First-principles data

MEAM (force field) predicts that the (100) surface of MnFeNi2 (space group I-4m2) (7.1 Å film) has a γ_surf of 2.03 J/m2. GGA-PBEsol predicts that Co substituting for Ni in pyrite-type NiS2 (space group Pa-3) (1 in 8) has a density of electronic states g(E) within roughly 0.4 eV on either side of the Fermi level of 0.712 states/eV per atom. GGA-PBE gives gray tin (elemental tin) a cell volume per atom of 36.7 Å³/atom. Measurements on it find a volume of 34.19 Å³/atom (diffraction). RPBE predicts that Hf2CSi (100) (space group Pmn21, No. 31) (9.6 Å thick) has a workfunction of 3.92 eV. MACE-MPA-0 (machine-learned potential) predicts that Ge4Te3Se (space group R3m, No. 160) has a heat of formation of -0.14 eV/atom. SevenNet-l3i5 (machine-learned potential) predicts that ScHfZr3AlN2 (space group P3m1, No. 156) has a bulk modulus B of 133 GPa. LDA predicts that LiZrSiP (100) (space group P4/nmm, No. 129) (3.5 Å thick) has a computed band-gap energy of 0.38 eV. MACE-MPA-0+D3(BJ) (machine-learned potential) predicts that ZrTiO4 (space group C2/m) has a cell volume per atom of 13.1 Å³/atom. PBE+D3(BJ) gives a sheet of As4P3I3 (space group Cm) (4 layers) (remark: doubtful) a workfunction of 4.76 eV. HSE06@PBE gives LiSbSe2 (010) (space group P21/m, No. 11) (11.5 Å thick) an electron affinity (EA) of 4.31 eV. GGA-PBE gives a neutral Fe vacancy in rhombohedral BiFeO3 (space group R3c) (30-atom cell) an average nearest-neighbor outward relaxation at the defect site of 0.242 Å and a largest displacement magnitude among host-lattice atoms of 0.293 Å. SevenNet-0 (machine-learned potential) gives LiAg3C2O6 (space group P1) a ΘD (elastic) of 199.8 K. GGA-PBEsol gives Ti4Si3Ge (space group Fmmm, No. 69) a heat of formation of -0.59 eV/atom. LDA predicts that a neutral N interstitial in Hf3Zr2N5 (space group C2/m) (30-atom cell) has a density of electronic states g(E) within roughly 0.4 eV on either side of the Fermi level of 0.263 states/eV per atom. GGA-PBEsol gives Ti3CN2 (010) (space group C2/c, No. 15) (4.5 Å thick) a workfunction of 3.89 eV. LDA predicts that As substituting for Si (next to 4 Co) in Co3NiSi8 (space group Pmmm) (1 in 16) has a density of electronic states g(E) within roughly 0.4 eV on either side of the Fermi level of 0.268 states/eV per atom. GGA-PBE predicts that rock-salt hafnium(III) nitride (001) (9.1 Å thick) has a workfunction of 2.28 eV. When HfN (Fm-3m) is measured, the work function is 3.7 eV. GGA-PBE gives the (110) surface of rock-salt SnAs (space group Fm-3m) (8.1 Å film) a workfunction of 4.86 eV. WC gives Pt substituting for Ru (site 2 of 4) in Ta2NbRu9 (space group Cmmm) (11.1% Pt) a density of electronic states g(E) within roughly 0.4 eV on either side of the Fermi level of 0.989 states/eV per atom. r²SCAN predicts that a neutral Sc-on-Al antisite in ScAlSb2 (space group R3m) (28-atom cell, from the pure elements) (remark: doubtful: it includes the strain energy of another functional's geometry) has a defect formation energy of -0.88 eV. MACE-MPA-0 (machine-learned potential) gives the Tc-Ni compound Tc3Ni (space group Pm-3m, No. 221) a cell volume per atom of 13.5 Å³/atom. GGA-PBE predicts that half-Heusler YAuSn (110) (9.4 Å thick) (remark: doubtful: it includes the strain energy of another functional's geometry) has a γ_surf of 1.21 J/m2. GGA-PBEsol predicts that Co4SiGe (space group Pmc21, No. 26) has a heat of formation of -0.38 eV/atom. revTPSS predicts that the (110) surface of zinc-blende GaAs (space group F-43m) (8.0 Å film) has an electron affinity (EA) of 4.01 eV. Measurements on the (110) surface of GaAs (F-43m) find an electron affinity of 4.07 eV (single crystal, (110) face, photoelectric threshold minus gap). GGA-PBE gives YScAlInN4 (space group Pmm2, No. 25) an electron band mass of 0.68 m0. LDA gives a nanosheet of BiSb3Te3Se3 (remark: doubtful: it includes the strain energy of another functional's geometry) an E_mix (reference: BiSb3Te6 and BiSb3Se6 sheets of the same type) of 11.34 meV/atom. PBE+D3(BJ) gives a nanosheet of magnesium zinc chloride (MgZnCl4) (space group P2/m, No. 10) (layer count 2) a cleaving energy of 0.21 J/m2. GGA-PBEsol predicts that a neutral Zn vacancy in Ni2Zn2SbAs (space group P4mm) (24-atom cell) has a density of electronic states g(E) within roughly 0.4 eV on either side of the Fermi level of 0.432 states/eV per atom. PET-OMat-S (machine-learned potential) predicts that a neutral Zr antisite on the Co site (ZrCo) in Zr-Co-Au compound Zr4CoAu (space group I422, No. 97) (pure-element reservoirs, 24-atom supercell) has a defect formation energy of 1.20 eV. GGA-PBE predicts that NaLiTaNbO6 (space group R3) has an electron band mass of 1.23 m0. WC gives a slab model of the (100) surface of Ta-W-Mo compound TaWMo (thickness: approx. 8 Å, indexing: ordered cell, substitution: Re for outermost Mo) a workfunction of 4.23 eV. GGA-PBEsol gives hafnium molybdenum nitride (HfMoN2) (space group P-6m2, No. 187) a density of electronic states g(E) within roughly 0.2 eV on either side of the Fermi level of 0.444 states/eV per atom and an avg. Fermi velocity vF of 4.815 10⁵ m/s.